DFT results

[PET-OMAD-S (machine-learned potential)] Li4In2Al2Se3S5 in P1, +1% biaxial strain in the (100) plane: cell volume per atom = 22.4 Å³ per atom
[HSE06] Mg4Nb2O9 in P3: cell volume per atom = 10.9 Å³ per atom; vs lab value: Mg4Nb2O9 (P-3c1): volume 10.79 Å³/atom (diffraction)
[PBEsol] rock-salt caesium hydride: cell volume per atom = 30.5 Å³ per atom; vs lab value: volume 32.40 Å³/atom (diffraction)
[rVV10] C10H22MgN4O16P4 in P-1: cell volume per atom = 9.2 Å³ per atom; vs lab value: volume 9.42 Å³/atom (294 K, diffraction)
[rev-vdW-DF2] Hf3Ti2Se7Te3 in P3m1: cell volume per atom = 25.0 Å³ per atom
[MACE-MPA-0 (machine-learned potential)] LiNi5 in Cmmm: cell volume per atom = 11.0 Å³ per atom
[EAM (force field)] CuAg7 in Fm-3m: cell volume per atom = 16.5 Å³ per atom
[PET-OMat-S (machine-learned potential)] SrGa6 in P4/mmm: cell volume per atom = 21.7 Å³ per atom
[r2SCAN] CaRuC in P4/nmm: cell volume per atom = 19.0 Å³ per atom
[HSE06] V4C3O in R-3m: cell volume per atom = 8.8 Å³ per atom
[r2SCAN] ilmenite cadmium metastannate: cell volume per atom = 13.1 Å³ per atom
[PBEsol] CaRhFeAsP in Imm2 (remark: doubtful: it relaxed to a cell whose proportions differ from the given one's by over 8%): cell volume per atom = 15.8 Å³ per atom